Simulation summary

CuAu-type NiPt (+2.4% biaxial strain in the (100) plane, other dimensions held) was studied in r2SCAN-L, where its magnetic moment equals 0.57 μB per atom. As measured, unstrained NiPt (disordered, Fm-3m) has a saturation moment per atom of 0.25 μB (disordered, vibrating sample magnetometer).
Within DFT (PBEsol), GdNbO4 (I41/a) (-1.2% biaxial strain in the (001) plane) is found to have a magnetic moment of 1.17 μB per atom.
Co13 Rh3 (Cmm2) (+2% biaxial strain in the (010) plane, other dimensions held) was studied in DFT (PBEsol), where its magnetic moment equals 1.42 μB per atom.
Within DFT (PBEsol), Cd1 Cr1 Pt2 (P4/mmm) is found to have a magnetic moment of 0.00 μB per atom.
Within DFT (r2SCAN), Al3 Co4 V1 (P4/mmm) is found to have a magnetic moment of 0.32 μB per atom.
Within DFT (LDA), La1 Ni1 O2 (P4/mmm) (+1.6% uniaxial strain along [001]) is found to have a magnetic moment of 0.03 μB per atom.
Bi1 Co2 O6 Sb1 (R-3) was studied in DFT (PBEsol), where its magnetic moment equals 0.60 μB per atom.
MnCoB2 (Pmc21) (at 6 GPa) was studied in DFT (PBEsol), where its magnetic moment equals 0.47 μB per atom. In the lab, Co0.5Mn0.5B (alloy, Pnma) at ambient pressure shows a saturation moment per atom of 0.4245 μB (VSM).